## Mo4WNb (space group Cmmm)
DFT-LDA results
volume per atom: 15.5 A^3/atom

## AlGaBAs3 (space group Imm2)
DFT-LDA results
remark: doubtful: it includes the strain energy of another functional's geometry
ΔE_f: -0.09 eV/atom

## ZnCaSi2N4 (space group I-4)
evGW@r2SCAN results
calculated VBM–CBM gap: 4.70 eV

## NiLaO2 (space group P4/mmm), ε_biax = -2.4% in the (001) plane, all other strains zero
HSEsol results
magnetization M: 0.24 Bohr magnetons per atom

## Al4AgRhY2 (space group Amm2)
MS2 results
remark: doubtful: it includes the strain energy of another functional's geometry
ΔE_f: -0.64 eV/atom

## LaBaNaI6 (space group P3)
r2SCAN+D3(BJ) results
remark: doubtful
directional harmonic mean hole mass ⟨1/m_h*⟩⁻¹: 1.578 m_0

## WSi3O8 (space group Immm)
DFT (PBEsol) results
volume per atom: 8.7 A^3/atom

## CuSi2P3 (space group Cm)
r2SCAN+rVV10 results
volume per atom: 17.7 A^3/atom

## In4AlP4As (space group Imm2)
DFT (PBEsol) results
volume per atom: 24.8 A^3/atom

## ordered Cu2Al0.5Ga0.5S3 (space group Cm), ε_biax = +2.4% in the (001) plane, all other strains zero
HISS results
calculated VBM–CBM gap: 0.00 eV

## ordered Ta0.2Nb0.8N (space group Amm2)
DFT (PBEsol) results
electronic DOS in a window of about ±0.2 eV centered on the Fermi energy: 0.110 states/eV per atom
Voigt–Reuss–Hill shear modulus: 232.7 GPa
Young's modulus (Voigt–Reuss–Hill average): 569.2 GPa
polycrystalline Poisson's ratio ν (Hill average): 0.223
isotropic aggregate V_P: 8.202 km/s
transverse sound velocity v_t of the polycrystalline aggregate: 4.896 km/s

## SnAu2BaTe4 (space group I222)
r2SCAN meta-GGA results
directional harmonic mean hole mass ⟨1/m_h*⟩⁻¹: 0.524 m_0

## TiS2 (space group Pca2_1)
rMS-RPBEl results
volume per atom: 17.7 A^3/atom
experiment: TiS2 (C2/m): volume 39.12 Å³/atom (diffraction)

## ordered Sc0.8Ga0.2N (space group I4/m)
PET-OMat-S (machine-learned potential) results
lowest q = 0 optical phonon frequency ν_opt (minus sign if imaginary): 61.03 1/cm

## AuScO2 (space group R-3m)
AM05 results
ΔE_f: -2.25 eV/atom

## SnHg2TeSSe (space group P21), at 3 GPa
DFT (PBEsol) results
volume per atom: 23.5 A^3/atom